Computed values

With r2SCAN+D3(BJ)-ATM, we obtain for YScF6 in Fm-3m (remark: without LO-TO splitting) a top optical phonon of 622 cm-1.
Calculations on PbZn₄S₄Te in R3m with MACE-MPA-0 (machine-learned potential) (remark: without LO-TO splitting) yield a top optical phonon of 294 cm-1.
Calculations on yttrium aluminum oxide (Y₆Al₂O) in Fm3̄m with SevenNet-l3i5 (machine-learned potential) (remark: without LO-TO splitting) yield a top optical phonon of 303 cm-1.
Calculations on yttrium hafnium zirconium nitride (Y₄HfZrN₆) in C2/m (-3.6% biaxial (001) strain at constant perpendicular cell length) with PET-MAD-S 1.6 (machine-learned potential) (remark: without LO-TO splitting) yield a top optical phonon of 600 cm-1.
Calculations on BiGaF6 in R-3 with PBE0+SOC (remark: without LO-TO splitting) yield a top optical phonon of 602 cm-1.
Calculations on Hf3PbO8 in Immm (-2% biaxial strain in the (001) plane) with r2SCAN (remark: without LO-TO splitting) yield a top optical phonon of 813 cm-1.
Calculations on manganese aluminum silicide (Mn₂AlSi) in I4mm with PBEsol (remark: without LO-TO splitting) yield a top optical phonon of 476 cm-1.
With PET-OMAD-S (machine-learned potential), we obtain for scandium bismuth sulfide (Sc₃Bi₂S) in Immm (remark: without LO-TO splitting) a top optical phonon of 292 cm-1.
Calculations on Ag₂Al₂S₃Se in C2 with r2SCAN (remark: without LO-TO splitting) yield a top optical phonon of 438 cm-1.
With PET-OMat-S+D3(BJ) (machine-learned potential), we obtain for SiF4 in I-43m (at 2 GPa) (remark: without LO-TO splitting) a top optical phonon of 941 cm-1.
Calculations on CdI2-type GeI2 in P-3m1 with r2SCAN+rVV10 (remark: without LO-TO splitting) yield a top optical phonon of 178 cm-1.
Calculations on LaRh₂Si₂N in I4/mmm (+4.5% biaxial (100) strain at constant perpendicular cell length) with HSE06 (remark: without LO-TO splitting) yield a top optical phonon of 778 cm-1.
Calculations on strontium dioxide in C2/c (biaxial ε_∥ = -1.5%, (001) plane) with PBEsol (remark: without LO-TO splitting) yield a top optical phonon of 901 cm-1. Experimentally, unstrained SrO2 (I4/mmm) has a highest zone-centre phonon of 865 cm⁻¹ (powder, Raman).
With PBEsol, we obtain for molybdenum monophosphide in Cmcm (remark: without LO-TO splitting) a top optical phonon of 440 cm-1. Experimentally, MoP (P-6m2) has a highest zone-centre phonon of 409 cm⁻¹ (single crystal, Raman at room temperature).
With CHGNet 0.3.0+D3(BJ) (machine-learned potential), we obtain for Cd₃Zn₂Se₃STe in Cm (ε_[010] = -1%, uniaxial) (remark: without LO-TO splitting) a top optical phonon of 236 cm-1.
Calculations on VW₂CN₂ in C2 with PBEsol (remark: without LO-TO splitting) yield a top optical phonon of 731 cm-1.
Calculations on RbBe2F5 in C2 (+3% shear strain between [010] and [100]) with r2SCAN (remark: without LO-TO splitting) yield a top optical phonon of 970 cm-1.
Calculations on RbLiZnF6 in P312 (+1.5% uniaxial strain along [0001], other dimensions held) with r2SCAN (remark: without LO-TO splitting) yield a top optical phonon of 485 cm-1.
With PBEsol, we obtain for ordered Zr₀.₅Ti₀.₅Si in Pmn2₁ (remark: without LO-TO splitting) a top optical phonon of 434 cm-1.
Calculations on titanium palladium phosphide (TiPd₅P) in P4/mmm with HSE06 (remark: without LO-TO splitting) yield a top optical phonon of 329 cm-1.
With PET-OMat-S+D3(BJ) (machine-learned potential), we obtain for In₂Ga₂SSe₃ in Pm (biaxial ε_∥ = -2%, (001) plane) (remark: without LO-TO splitting) a top optical phonon of 299 cm-1.
With SevenNet-l3i5 (machine-learned potential), we obtain for the Nb-V-Fe compound Nb₂V₃Fe in R3̄m (+3% biaxial (0001) strain at constant perpendicular cell length) (remark: without LO-TO splitting) a top optical phonon of 334 cm-1.
With PBEsol, we obtain for the Zr-Ag-Al compound Zr₂AgAl in P4/mmm (remark: without LO-TO splitting) a top optical phonon of 301 cm-1.
With r2SCAN, we obtain for ordered Hf₁.₅Ti₀.₅Pd in P4mm (biaxial ε_∥ = -2.4%, (001) plane) (remark: without LO-TO splitting) a top optical phonon of 260 cm-1.